Simulation summary

DFT-LDA gives ScGe2 (Cmcm) (+2.25% shear strain between [100] and [001]) a density of states within about 0.2 eV of the Fermi level of 0.372 states/eV per atom, an energy relative to the unstrained cell of 2.781 meV/atom and a shear stress of 2.265 GPa.

r2SCAN+D3(BJ) predicts that silicon ditelluride (No. 14) has a calculated smallest direct gap of 1.474 eV.

B1WC predicts that GaAl5SbAs5 (Pmm2) (+4.5% shear strain between [100] and [010]) has a calculated band gap of 1.63 eV.

MACE-MPA-0 (machine-learned potential) gives Ga4STe5 (C2/m) a volume of 26.3 Å³/atom.

rev-vdW-DF2 gives GaTa2Cl6 (No. 12) a formation energy of -1.19 eV/atom.

GGA-PBEsol gives MnGe2SSe2 (No. 44) a largest spin moment on one atom of 4.094 μB.

GGA-PBEsol predicts that Ba3Sr2ZnO6 (C2) (remark: doubtful) has a hole mass (harmonic mean over directions) of 1.902 m_e.

r²SCAN predicts that Pd2Ni2Pt4Li (No. 44) has a volume of 13.9 Å³/atom.

r2SCAN+D3(BJ) predicts that SnBr2O3S2 (P3121) has a calculated band gap of 0.89 eV.

SevenNet-l3i5 (machine-learned potential) predicts that Sn5Zn2Hf4 (No. 10) has a formation energy of -0.20 eV/atom.

DFT-LDA gives cesium hexafluorogermanate (No. 225) a volume of 17.0 Å³/atom. Experiment gives it a volume of 20.18 Å³/atom (diffraction).

r²SCAN predicts that Al5Ru2Co2Rh (No. 123) has a shear modulus (Hill average) of 126.5 GPa, a Young's modulus (Hill average) of 315.6 GPa, an elastic constant C11 of 352.4 GPa, an elastic constant C12 of 135.5 GPa, an elastic constant C13 of 133.7 GPa and an elastic constant C33 of 366.4 GPa.

GGA-PBEsol predicts that MgAu2Gd (No. 225) has a density of 11.71 g/cm³, a mean distance to the nearest neighbour of 2.982 Å, a lattice constant a of 6.886 Å and a mean distance from the Mg site to its 8 nearest neighbours of 2.982 Å.

HSE predicts that α-molybdenum diboride (No. 191) (-3% (11-20) biaxial strain) has a density of states within about 0.2 eV of the Fermi level of 0.369 states/eV per atom, a mean Fermi velocity of 8.282 10⁵ m/s, an energy relative to the unstrained cell of 34.69 meV/atom and a mean in-plane stress, positive in tension of -22.23 GPa.

GGA-PBEsol gives Hf2TiZr3Ge4 (No. 38) a volume of 18.2 Å³/atom.

GGA-PBEsol gives TiZrHf2O8 (No. 111) (+1% (001) biaxial strain) (remark: doubtful) a hole mass (harmonic mean over directions) of 2.595 m_e.

HSEsol predicts that Pd2Rh2Cu (Cmcm) has a density of states within about 0.2 eV of the Fermi level of 1.013 states/eV per atom.

r²SCAN predicts that CaSnS2 (P4/nmm) (started as P21/m) has a volume of 24.1 Å³/atom.

PBEsol+D3(BJ) gives ZnHg2SeTe2 (No. 156) (under an applied pressure of 6 GPa) (remark: doubtful) an extinction coefficient at 589 nm of 1.068.

GGA-PBEsol predicts that ZrMnO4 (P21/c) (remark: doubtful) has a mean electron effective mass of 0.65 m_e.

rev-vdW-DF2 predicts that W2NbS8 (No. 164) has a density of states within about 0.4 eV of the Fermi level of 0.369 states/eV per atom.

HSE predicts that ZrHf4S10 (No. 164) has a calculated smallest direct gap of 2.437 eV.

HISS predicts that Co5Fe (No. 65) has a net magnetic moment of 2.05 μB/atom.

MGGAC predicts that CdO (Fm-3m) (-0.8% biaxial strain in the (001) plane) has a calculated smallest direct gap of 1.556 eV. When unstrained CdO (Fm-3m) is measured, the smallest direct gap is 2.28 eV (100 K, thermoreflectance).